Compound  Space group  Case  Functional  Remark  Result  experiment
In2S3  R-3m  -  r²SCAN+rVV10  without LO-TO splitting  highest zone-center phonon frequency 298 cm-1  In2S3 (beta, I41/amd): highest zone-centre phonon = 368 cm⁻¹ (300 K, Raman)
In2AlNAs2  Cm  -  PBEsol  -  volume 21 Å³/atom  -
MoN  P63/mmc, No. 194  biaxially strained by -1.2% in the (10-10) plane  PET-OMAD-S (machine-learned potential)  without LO-TO splitting  highest zone-center phonon frequency 647 cm-1  -
CuHf2Sb3  P-4m2, No. 115  -  WC  doubtful: it includes the strain energy of another functional's geometry  formation energy -0.4 eV/atom  -
CsNa2SbSeS3  Cm, No. 8  -  PET-OMat-S (machine-learned potential)  -  transverse speed of sound in a polycrystal 1.674 km/s; elastic Debye temperature 174.9 K  -
Ti6BP2  P-62m, No. 189  -  PBEsol  without LO-TO splitting  highest zone-center phonon frequency 617 cm-1  -
SrMoF6  I4/m  -1% uniaxial strain along [110]  r2SCAN  -  lattice constant c 8.744 Å; density 3.014 g/cm³; mean distance to the nearest neighbour 2.008 Å  -
SrPdPt2O6  Cmmm, No. 65  -  HSE06  -  volume 12 Å³/atom  -
AgNi2Sn  P4/mmm, No. 123  -  r²SCAN+rVV10  -  volume 14 Å³/atom  -
SrNi2P2  I4/mmm, No. 139  -  HISS  -  density of states within about 0.2 eV of the Fermi level 0.426 states/eV per atom  -
Zr3V2CN4  P3m1, No. 156  -  PET-OMat-S (machine-learned potential)  -  lowest optical phonon at the zone centre (negative if imaginary) 78.76 cm⁻¹  -
RbCa2Cl5  Immm, No. 71  -  r²SCAN+D3(BJ)  doubtful  hole mass (harmonic mean over directions) 2.458 m_e  -
Mg2ScCu  F-43m, No. 216  -  MACE-MPA-0 (machine-learned potential)  -  volume 19 Å³/atom  -
α-Ti  P63/mmc, No. 194  +0.5% uniaxial strain parallel to [11-20]  AM05  -  lowest optical phonon at the zone centre (negative if imaginary) 128.2 cm⁻¹  -
ordered InTe0.5Se0.5  Ima2, No. 46  -  r2SCAN  -  density 5.853 g/cm³; mean distance to the nearest neighbour 2.892 Å; lattice constant a 6.988 Å; lattice constant b 8.419 Å; lattice constant c 8.413 Å; mean distance from Te to its 2 nearest neighbours 2.825 Å  -
Na2RaSnSe4  I-42m, No. 121  -  PET-MAD-S 1.6 (machine-learned potential)  -  elastic constant C44 10.04 GPa; highest zone-centre vibration of the computed cell 225.2 cm⁻¹; Poisson's ratio (Hill average) 0.332; longitudinal speed of sound in a polycrystal 2.909 km/s; transverse speed of sound in a polycrystal 1.460 km/s; elastic Debye temperature 154.4 K  -